[DFT-PBE] KScO2 (R-3m): volume per atom = 14.1 Å³/atom
[PET-OMat-S (machine-learned potential)] hafnium zirconate (Pmn2_1, #31): volume per atom = 12.9 Å³/atom
[PET-MAD-S 1.6 (machine-learned potential)] Ge3Si5 (P3m1, #156), ε_biax = -0.5% in the (0001) plane: volume per atom = 20.9 Å³/atom
[MACE-MPA-0 (machine-learned potential)] CdZnO2 (cadmium zinc oxide) (Cm, #8), ε_biax = -1.5% in the (001) plane: volume per atom = 14.4 Å³/atom
[DFT-PBE] Al3NP2 (P3m1, #156): volume per atom = 17.2 Å³/atom
[DFT-PBE] MgCrAs (magnesium chromium arsenide) (Pnma, #62): volume per atom = 17.2 Å³/atom
[PBE+D2] CsCl-type MgAg: volume per atom = 18.9 Å³/atom [lab value: volume 18.00 Å³/atom (diffraction)]
[DFT-PBE] Co21B6Ge2 (Fm-3m, #225): volume per atom = 9.8 Å³/atom
[DFT-PBEsol] Lu4IrAuAg2 intermetallic (R-3m, #166): volume per atom = 20.2 Å³/atom
[RPBE] CdHgSSe (P3m1, #156): volume per atom = 30.1 Å³/atom
[PET-OMat-S (machine-learned potential)] Cd3Zn2S5 (cadmium zinc sulfide) (R3m, #160): volume per atom = 23.7 Å³/atom
[r2SCAN+D3(BJ)] TiReSe3Te (P3m1), at 6 GPa: volume per atom = 20.4 Å³/atom
[GFN1-xTB (tight binding)] WSSe (P-3m1, #164), ordered P-3m1 structure with 0% unlike-atom pairs: volume per atom = 17.9 Å³/atom
[DFT-PBEsol] Hg4SSeTe2 (Pm, #6): volume per atom = 30.9 Å³/atom
[DFT-PBEsol] CuZnO2 (copper zinc oxide) (Cm, #8), at 12 gigapascals: volume per atom = 10.7 Å³/atom
[PBEsol+D3(BJ)] t-tellurium, uniaxial strain ∥ [1-100]: -0.5%: volume per atom = 30.8 Å³/atom [lab value: unstrained Te (P3121): volume 34.00 Å³/atom (diffraction)]
[DFT-PBE] silver gallium ditelluride (C2/m, #12) (remark: doubtful: it relaxed to a cell whose proportions differ from the given one's by over 8%): volume per atom = 25.2 Å³/atom [lab value: AgGaTe2 (I-42d): volume 29.51 Å³/atom (diffraction)]
[DFT-r2SCAN] LiCo2O4 (lithium cobalt oxide) (Imma, #74): volume per atom = 9.1 Å³/atom
[PW91] ScAl3N4 (Pm-3m), at 8 GPa: volume per atom = 9.1 Å³/atom
[MACE-MPA-0 (machine-learned potential)] MgZn2O3 (magnesium zinc oxide) (P3m1, #156): volume per atom = 12.4 Å³/atom
[SevenNet-l3i5 (machine-learned potential)] Pt4NiGe5 (platinum nickel germanide) (P3m1, #156): volume per atom = 17.4 Å³/atom
[DFT-PBE] Ta2S5 (tantalum sulfide) (Pmmn, #59) (remark: doubtful: it relaxed to a cell whose proportions differ from the given one's by over 8%): volume per atom = 30.1 Å³/atom
[DFT-PBE] WMoO6 (tungsten molybdenum oxide) (Amm2, #38), ε_biax = -2% in the (001) plane: volume per atom = 14.2 Å³/atom
[MACE-MPA-0 (machine-learned potential)] HfCrNbN3 (hafnium chromium niobium nitride) (Imm2, #44), at 16 gigapascals: volume per atom = 10.0 Å³/atom
[DFT-PBE] La2YScO6 (lanthanum yttrium scandium oxide) (P3m1, #156): volume per atom = 14.6 Å³/atom
[GFN1-xTB (tight binding)] Mo3SnS5Se3 (P3m1) (remark: doubtful: it relaxed to a cell whose proportions differ from the given one's by over 8%): volume per atom = 18.2 Å³/atom
[DFT (LDA)] GaAlBi2 intermetallic (P3m1, #156): volume per atom = 30.8 Å³/atom
[DFT (LDA)] Ga4TeSe2S (P3m1, #156): volume per atom = 24.0 Å³/atom
[DFT-PBEsol] Co2Cu intermetallic (P-3m1, #164): volume per atom = 10.7 Å³/atom
[DFT-PBEsol] InCu3O2 (indium copper oxide) (Pmma, #51): volume per atom = 15.2 Å³/atom
[DFT (LDA)] Mn2IrCo intermetallic (C2/m, #12), at 7.5 gigapascals (remark: not the ground state): volume per atom = 10.8 Å³/atom
[DFT-r2SCAN] InAl intermetallic (Cmmm, #65): volume per atom = 21.2 Å³/atom